Calculated properties

Y$_{2}$Si$_{2}$S$_{7}$ in C2/m / r2SCAN / ΔH$_{f}$ -1.4 eV per atom
SnGeSeTe in Pm / SevenNet-l3i5 (machine-learned potential) / lowest zone-center optical phonon frequency (negative if imaginary) 40.94 1/cm
Sn$_{3}$S$_{2}$Se$_{2}$Te$_{2}$ in P3m1 / HSE06+D3(BJ) / ΔH$_{f}$ -0.3 eV per atom
wurtzite silicon carbide, wurtzite starting geometry / TPSS (remark: doubtful: it includes the strain energy of another functional's geometry) / energy relative to the P63mc phase 3.51 meV/atom
titanium in Fddd / r2SCAN / mass density 4.606 g/cc / average nearest-neighbor distance 2.766 angstrom / cell length a 2.861 angstrom / b lattice parameter 5.155 angstrom / unit-cell edge length c 9.360 angstrom / average of the 10 shortest interatomic distances from the Ti site 2.858 angstrom [measured: Ti (hexagonal, P63/mmc): density 4.507 g/cm³ (298 K)]
barium molybdate in P2$_{1}$/m / r2SCAN / K$_{0}$ 37 GPa [measured: BaMoO4 (scheelite, I41/a): bulk modulus 56 GPa (high-pressure synchrotron powder X-ray diffraction)]
MgBeSi$_{2}$As$_{4}$ in I-4 / r2SCAN+rVV10+SOC / hole effective mass (harmonic mean over directions) 0.261 m_e
Pd$_{3}$Cu intermetallic in I4/mmm / PBEsol / intrinsic resistivity at 300 K 14 micro-ohm cm
Cs$_{2}$TeCl$_{4}$I$_{2}$ in I4/m / r2SCAN / cell length a 8.045 angstrom / unit-cell edge length c 10.51 angstrom / mass density 3.852 g/cc / average nearest-neighbor distance 2.936 angstrom
Ni7Al in I4/mmm, +1.5% biaxial strain in the (100) plane / SCAN / calculated band gap 0.0 eV
ScNbFe$_{4}$ intermetallic in F-43m / PBEsol (remark: without LO-TO splitting) / highest optical phonon frequency at Γ 376 1/cm
Cd2MgS2Te in Imm2 / PBEsol (remark: without LO-TO splitting) / highest optical phonon frequency at Γ 323 1/cm